Ca2MgFe(CO3)4 [P-1, no. 2], at 600 kelvin
functional: r2SCAN+U
lattice thermal conductivity: 2.3 W/(m K)
isotopically pure lattice thermal conductivity: 2.3 W/(m K)
lattice thermal conductivity in 100 nm grains: 2.1 W/(m K)
lattice thermal diffusivity: 0.72 mm²/s
isochoric heat capacity: 3.17 MJ/(m³ K)
heat capacity weighted anharmonic linewidth percent of frequency: 5.4

Ta3B4 (tantalum boride) [Immm, no. 71], at 600 kelvin
functional: r2SCAN
remark: metallic, and in good metals electrons carry most of the heat; by r2SCAN, their part is 76 W/(m K) at 300 K; the lattice part leaves out scattering by electrons, so may be too high
lattice thermal conductivity (a): 24 W/(m K)
lattice thermal conductivity (b): 20 W/(m K)
lattice thermal conductivity (c): 16 W/(m K)

C49 HfSi2 [Cmcm, no. 63], at 600 kelvin
functional: r2SCAN
remark: metallic, and in good metals electrons carry most of the heat; by r2SCAN, their part is 44 W/(m K) at 300 K; the lattice part leaves out scattering by electrons, so may be too high
lattice thermal conductivity: 9.8 W/(m K)
isotopically pure lattice thermal conductivity: 9.9 W/(m K)
lattice thermal conductivity in 100 nm grains: 6.6 W/(m K)
lattice thermal diffusivity: 3.9 mm²/s
isochoric heat capacity: 2.47 MJ/(m³ K)
heat capacity weighted anharmonic linewidth percent of frequency: 2.1

La2O2S [P6_3/mmc, no. 194], at 600 kelvin
functional: r2SCAN
lattice thermal conductivity (a): 5.4 W/(m K)
lattice thermal conductivity (b): 5.4 W/(m K)
lattice thermal conductivity (c): 3.5 W/(m K)

BaNi2(PO4)2 [R-3, no. 148], at 300 kelvin
functional: r2SCAN+U
lattice thermal conductivity: 5.0 W/(m K)
isotopically pure lattice thermal conductivity: 5.0 W/(m K)
lattice thermal conductivity in 100 nm grains: 3.7 W/(m K)
lattice thermal diffusivity: 2.1 mm²/s
isochoric heat capacity: 2.36 MJ/(m³ K)
heat capacity weighted anharmonic linewidth percent of frequency: 1.7

Sr5Al2As6 (strontium aluminum arsenide) [Pbam, no. 55], at 600 kelvin
functional: r2SCAN+rVV10
lattice thermal conductivity: 1.4 W/(m K)
isotopically pure lattice thermal conductivity: 1.4 W/(m K)
lattice thermal conductivity in 100 nm grains: 1.2 W/(m K)
lattice thermal diffusivity: 0.93 mm²/s
isochoric heat capacity: 1.52 MJ/(m³ K)
heat capacity weighted anharmonic linewidth percent of frequency: 3.5

Al5C3N [P63/mmc], at 300 K
functional: r2SCAN
lattice thermal conductivity: 17 W/(m K)
isotopically pure lattice thermal conductivity: 17 W/(m K)
lattice thermal conductivity in 100 nm grains: 11 W/(m K)
lattice thermal diffusivity: 6.8 mm²/s
isochoric heat capacity: 2.43 MJ/(m³ K)
heat capacity weighted anharmonic linewidth percent of frequency: 2.7

CaMnO3 (calcium manganese oxide) [R-3, no. 148], at 300 kelvin
functional: r2SCAN+U
lattice thermal conductivity: 9.5 W/(m K)
isotopically pure lattice thermal conductivity: 9.5 W/(m K)
lattice thermal conductivity in 100 nm grains: 6.2 W/(m K)
lattice thermal diffusivity: 3.5 mm²/s
isochoric heat capacity: 2.69 MJ/(m³ K)
heat capacity weighted anharmonic linewidth percent of frequency: 1.8
experimental value: CaMnO3 (Pnma): thermal conductivity = 3.5 W/(m K) (polycrystal, 295 K)

Y3Au3Bi4 intermetallic [I-43d, no. 220], at 600 kelvin
functional: r2SCAN+rVV10
lattice thermal conductivity: 0.66 W/(m K)
isotopically pure lattice thermal conductivity: 0.66 W/(m K)
lattice thermal conductivity in 100 nm grains: 0.52 W/(m K)
lattice thermal diffusivity: 0.41 mm²/s
isochoric heat capacity: 1.62 MJ/(m³ K)
heat capacity weighted anharmonic linewidth percent of frequency: 4.4

MnCr2O8 (manganese chromium oxide) [P-3, no. 147], at 600 kelvin
functional: r2SCAN+U+rVV10
lattice thermal conductivity: 2.8 W/(m K)
isotopically pure lattice thermal conductivity: 2.8 W/(m K)
lattice thermal conductivity in 100 nm grains: 2.3 W/(m K)
lattice thermal diffusivity: 0.98 mm²/s
isochoric heat capacity: 2.86 MJ/(m³ K)
heat capacity weighted anharmonic linewidth percent of frequency: 4.7

La3CrWO6S3 [P6_3/m, no. 176], at 300 kelvin
functional: r2SCAN
lattice thermal conductivity (a): 2.6 W/(m K)
lattice thermal conductivity (b): 2.6 W/(m K)
lattice thermal conductivity (c): 5.1 W/(m K)

SrVO(PO4) [C2/c], at 300 K
functional: r2SCAN+U
lattice thermal conductivity: 3.8 W/(m K)
isotopically pure lattice thermal conductivity: 3.8 W/(m K)
lattice thermal conductivity in 100 nm grains: 3.1 W/(m K)
lattice thermal diffusivity: 1.6 mm²/s
isochoric heat capacity: 2.39 MJ/(m³ K)
heat capacity weighted anharmonic linewidth percent of frequency: 2.2

Sc4Te5S [C2/m], at 300 K
functional: r2SCAN+rVV10
remark: metallic, and in good metals electrons carry most of the heat; the lattice part leaves out scattering by electrons, so may be too high
lattice thermal conductivity (a): 2.2 W/(m K)
lattice thermal conductivity (b): 3.6 W/(m K)
lattice thermal conductivity (c): 1.7 W/(m K)

CaMn2P2 (calcium manganese phosphide) [P-3m1, no. 164], at 600 kelvin
functional: r2SCAN
lattice thermal conductivity (a): 5.1 W/(m K)
lattice thermal conductivity (b): 5.1 W/(m K)
lattice thermal conductivity (c): 4.4 W/(m K)

Ca2MgMnSe4 (calcium magnesium manganese selenide) [P2/m, no. 10], at 300 kelvin
functional: r2SCAN
lattice thermal conductivity (a): 3.7 W/(m K)
lattice thermal conductivity (b): 3.1 W/(m K)
lattice thermal conductivity (c): 3.4 W/(m K)

Ga4SiO8 [C2/m, no. 12], at 600 kelvin
functional: r2SCAN
lattice thermal conductivity: 5.4 W/(m K)
isotopically pure lattice thermal conductivity: 5.4 W/(m K)
lattice thermal conductivity in 100 nm grains: 4.3 W/(m K)
lattice thermal diffusivity: 1.5 mm²/s
isochoric heat capacity: 3.57 MJ/(m³ K)
heat capacity weighted anharmonic linewidth percent of frequency: 5.4

Hf2Pt2InBi [I-42d], at 300 K
functional: r2SCAN
lattice thermal conductivity (a): 8.9 W/(m K)
lattice thermal conductivity (b): 8.9 W/(m K)
lattice thermal conductivity (c): 8.0 W/(m K)

LiFe2F6 (lithium iron fluoride) [P4_2nm, no. 102], at 300 kelvin
functional: r2SCAN+U
lattice thermal conductivity: 3.3 W/(m K)
isotopically pure lattice thermal conductivity: 3.3 W/(m K)
lattice thermal conductivity in 100 nm grains: 2.8 W/(m K)
lattice thermal diffusivity: 1.1 mm²/s
isochoric heat capacity: 3.11 MJ/(m³ K)
heat capacity weighted anharmonic linewidth percent of frequency: 3.8

BaAlSiH [P3m1, no. 156], at 600 kelvin
functional: r2SCAN
lattice thermal conductivity (a): 5.9 W/(m K)
lattice thermal conductivity (b): 5.9 W/(m K)
lattice thermal conductivity (c): 4.0 W/(m K)

LiBaBi intermetallic [P6_3/mmc, no. 194], at 300 kelvin
functional: r2SCAN+rVV10
lattice thermal conductivity (a): 3.4 W/(m K)
lattice thermal conductivity (b): 3.4 W/(m K)
lattice thermal conductivity (c): 2.7 W/(m K)

Al4SnS7 [Pmn21], at 300 K
functional: r2SCAN
lattice thermal conductivity: 3.6 W/(m K)
isotopically pure lattice thermal conductivity: 3.7 W/(m K)
lattice thermal conductivity in 100 nm grains: 2.0 W/(m K)
lattice thermal diffusivity: 2.4 mm²/s
isochoric heat capacity: 1.48 MJ/(m³ K)
heat capacity weighted anharmonic linewidth percent of frequency: 1.2

PbHfS3 (lead hafnium sulfide) [Pnma, no. 62], at 600 kelvin
functional: r2SCAN+rVV10
lattice thermal conductivity: 0.80 W/(m K)
isotopically pure lattice thermal conductivity: 0.80 W/(m K)
lattice thermal conductivity in 100 nm grains: 0.70 W/(m K)
lattice thermal diffusivity: 0.46 mm²/s
isochoric heat capacity: 1.73 MJ/(m³ K)
heat capacity weighted anharmonic linewidth percent of frequency: 7.8

tetragonal Ba2YCu3O6 [P4/mmm], at 300 K
functional: r2SCAN
lattice thermal conductivity (a): 5.3 W/(m K)
lattice thermal conductivity (b): 5.3 W/(m K)
lattice thermal conductivity (c): 1.6 W/(m K)

BiSiTe3 [R-3, no. 148], at 300 kelvin
functional: r2SCAN+rVV10
lattice thermal conductivity: 2.1 W/(m K)
isotopically pure lattice thermal conductivity: 2.1 W/(m K)
lattice thermal conductivity in 100 nm grains: 1.3 W/(m K)
lattice thermal diffusivity: 1.8 mm²/s
isochoric heat capacity: 1.17 MJ/(m³ K)
heat capacity weighted anharmonic linewidth percent of frequency: 1.6
experimental value: thermal conductivity = 0.84 W/(m K) (single crystal, 320 K, less the electrons' part)